Formula & Space group & System & Functional & Remark & Result & experimental value \\
\hline
WTa3Se4Te4 & P3m1 & - & rVV10 & - & density of states within about 0.4 eV of the Fermi level 0.644 states/eV per atom; shear modulus (Hill average) 19.01 GPa; Young's modulus (Hill average) 49.15 GPa; elastic constant C11 94.75 GPa; elastic constant C12 40.50 GPa; elastic constant C13 13.28 GPa & - \\
HgGa$_4$As$_4$Se & R3m & - & r2SCAN & - & lowest optical phonon at the zone centre (negative if imaginary) 23.07 cm⁻¹; lattice thermal conductivity across the c axis at 300 K 6.014 W/(m K) & - \\
TiCoSi & Pnma & - & LDA & - & volume 12.3 Å³/atom & - \\
LuInC3N6 & R3c & - & rev-vdW-DF2 & - & formation energy -0.45 eV/atom & - \\
ZrTiNiSi$_3$ & Amm2 & - & r²SCAN-L & - & formation energy -0.46 eV/atom & - \\
CuHg$_2$GaSe$_4$ & I$\bar{4}$ & - & GAM & - & volume 28.2 Å³/atom & - \\
ordered Mg$_{0.5}$Cd$_{0.5}$Se & P$\bar{4}$m2 & on the lattice of MgCdS2 & B3PW91 & - & calculated band gap 3.08 eV & - \\
Cu$_6$Ge$_2$S & P$\bar{6}$2m & on the lattice of Pd6Ge2S & WC & - & density of states within about 0.2 eV of the Fermi level 0.320 states/eV per atom & - \\
SO$_3$ & P2$_1$/c & - & vdW-DF3-opt2 & - & calculated band gap 5.39 eV & - \\
ordered Ba$_{0.5}$Sr$_{0.5}$MoO$_4$ & Pm & - & r2SCAN & without LO-TO splitting & highest zone-center phonon 924 cm-1 & Ba0.5Sr0.5MoO4 (alloy, I41/a): highest zone-centre phonon = 892 cm⁻¹ (FT-Raman) \\
LuScTa$_2$O$_8$ & P2 & - & PBEsol & - & transverse speed of sound in a polycrystal 2.784 km/s; elastic Debye temperature 405.9 K & - \\
CaLiZrIn & F$\bar{4}$3m & - & BEEF-vdW & - & elastic constant C44 39.47 GPa; Poisson's ratio (Hill average) 0.244; longitudinal speed of sound in a polycrystal 4.434 km/s; transverse speed of sound in a polycrystal 2.580 km/s; elastic Debye temperature 294.0 K & - \\
ordered Ba$_{0.5}$Sr$_{0.5}$PtNi & Imm2 & - & r2SCAN & - & volume 18.9 Å³/atom & - \\
Cs$_2$AuAs & Cmcm & at 8 GPa & HSE06 & - & calculated smallest direct gap 1.221 eV & - \\
HfCrSi$_2$C$_4$ & P3m1 & on the lattice of HfMoSi2C4 & r2SCAN & - & mean distance to the nearest neighbour 1.955 Å; mean distance from the Cr site to its 4 nearest neighbours 1.982 Å & - \\
ordered Mg$_{0.5}$Cd$_{0.5}$S & R3m & - & PBEsol & - & lowest optical phonon at the zone centre (negative if imaginary) 58.01 cm⁻¹; mean lattice thermal conductivity at 300 K 11.85 W/(m K); lattice thermal conductivity across the c axis at 300 K 13.41 W/(m K); lattice thermal conductivity along the c axis at 300 K 8.736 W/(m K); mean lattice thermal conductivity at 300 K with a single isotope of each element 12.27 W/(m K) & - \\
LaSc$_2$N & R$\bar{3}$m & - & HSE06 & - & lowest optical phonon at the zone centre (negative if imaginary) 19.41 cm⁻¹ & - \\
Ba2CuNiO4 & C2/m & -2% biaxial strain in the (001) plane & PBEsol & - & largest spin moment on one atom 0.480 μB; energy relative to the unstrained cell 7.982 meV/atom; mean in-plane stress, positive in tension -4.269 GPa & - \\
Cr$_3$N$_2$ & R$\bar{3}$m & -1.6% uniaxial strain along [1-100] & r²SCAN+rVV10 & - & volume 8.6 Å³/atom & - \\
YLuV$_2$Se$_8$ & I$\bar{4}$ & - & r2SCAN & doubtful: the cell and its end members may not have kept one structure & energy of mixing from YVSe4 and LuVSe4 in the I41/a structure 0.515 meV/atom & - \\
CdIn$_2$Se$_4$ & I4/m & - & r2SCAN & - & lowest optical phonon at the zone centre (negative if imaginary) 56.16 cm⁻¹ & - \\
chalcopyrite CuAlTe$_2$ & - & - & PET-OMat-S (machine-learned potential) & without LO-TO splitting & highest zone-center phonon 308 cm-1 & - \\
Cs4Sr4AsPBi2 & I4mm & - & vdW-DF3-opt1 & - & hole mass (harmonic mean over directions) 0.767 m_e; energy of mixing from Cs2Sr2AsBi and Cs2Sr2PBi in the P4mm structure -0.091 meV/atom & - \\
KAlTe$_2$ & I$\bar{4}$2d & - & PET-OMAD-S+D3(BJ) (machine-learned potential) & doubtful: it relaxed to a cell whose proportions differ from the given one's by over 8%; without LO-TO splitting & highest zone-center phonon 346 cm-1 & - \\